HSE06 run on B1 GaN, -2% (111) biaxial strain finished: V/N = 9.0 Å³ per atom [experiment: unstrained GaN (P63mc): volume 11.52 Å³/atom (diffraction)]
r²SCAN run on MgCd3S3Se (P3m1) finished: V/N = 25.5 Å³ per atom
r²SCAN run on GaLiSi (P6_3/mmc) finished: V/N = 18.8 Å³ per atom [experiment: GaLiSi (F-43m): volume 18.83 Å³/atom (diffraction)]
optB86b-vdW run on Pb7Si3 (R3m) finished: V/N = 34.2 Å³ per atom